First-principles data

PBEsol gives orthorhombic CdNa2Cl4 (space group Cmmm) a static relative permittivity of 5.8.
PET-OMAD-S+D3(BJ) (machine-learned potential) gives β-V2O5 (biaxially strained by +2.4% in the (001) plane) an average volume per atom of 11.2 Å³ per atom. As measured, unstrained V2O5 (Pmmn) has a volume of 12.65 Å³/atom (diffraction).
HSE06 gives trigonal Cu2Mg2Ba3As4 (space group P-3m1) a calculated bandgap energy of 0.90 eV.
r2SCAN predicts that fcc Al has an average volume per atom of 15.9 Å³ per atom. As measured, Al (Fm-3m) has a volume of 16.41 Å³/atom (diffraction).
r2SCAN+rVV10 predicts that trigonal MnCa2I6 (space group P-31m) has a ΔH_f of -1.77 eV atom⁻¹.
r2SCAN predicts that Lu2Mn3NiSn4 (space group C222) (remark: doubtful) has a frequency of the lowest Γ-point optical mode (negative values denote imaginary frequencies) of -42.65 cm-1.
PBEsol gives tetragonal Ta2BaO6 (space group P4/mmm) an average volume per atom of 14.0 Å³ per atom.
MACE-MPA-0 (machine-learned potential) gives monoclinic ordered Rb0.5Na0.5InBr2 (space group P2/m) (remark: without LO-TO splitting) a maximum zone-center phonon frequency (no LO-TO splitting) of 109 cm-1.
r2SCAN predicts that rhombohedral ordered In0.75Ga0.25P0.75Sb0.25 (space group R3m) (uniaxial strain ε = +3% along [1-100]) has an average volume per atom of 26.9 Å³ per atom.
PET-OMat-S (machine-learned potential) gives CdAl2Te2Se2 (space group C2) a ΔH_f of -0.64 eV atom⁻¹.
PBEsol predicts that orthorhombic MoTa7 (space group Cmmm) (-2.4% biaxial strain in (010), no Poisson relaxation) has an average DOS within approximately ±0.2 eV of the Fermi level of 1.085 states/eV per atom, a total energy per atom referenced to zero strain of 31.25 meV per atom and an average in-plane stress (tensile positive) of -12.82 GPa.
r2SCAN+SOC predicts that W2IrCu (space group Fmmm) has a calculated bandgap energy of 0.00 eV.